First-principles data

1. α-germanium telluride (R3m, rhombohedral), at 3 gigapascals: PBE0 (remark: doubtful: the step to a band edge, which was taken from another method's bands, may not hold here) calculated band gap 0.99 eV; vs observed: GeTe (distorted rock salt, R3m) at ambient pressure: band gap 0.6 eV
2. 3C-silicon carbide: RPBE calculated smallest direct gap 4.514 eV; vs observed: smallest direct gap 6.0 eV (3C, 298 K)